r2SCAN+U gives Zn2MnF6 in R3 (remark: without LO-TO splitting) a top optical phonon of 488 cm⁻¹.
r2SCAN gives Mn2Fe3Al3 in Immm (remark: without LO-TO splitting) a top optical phonon of 393 cm⁻¹.
As measured, Sb2Te3 (rhombohedral layered tetradymite type, R-3m) has a highest zone-centre phonon of 165.3 cm⁻¹ (single crystal, 300 K, Raman spectroscopy). r2SCAN+rVV10 gives Sb2Te3 in P-3m1 (remark: without LO-TO splitting) a top optical phonon of 175 cm⁻¹.
r2SCAN gives CaMgSi2P4 in I-4 (remark: without LO-TO splitting) a top optical phonon of 509 cm⁻¹.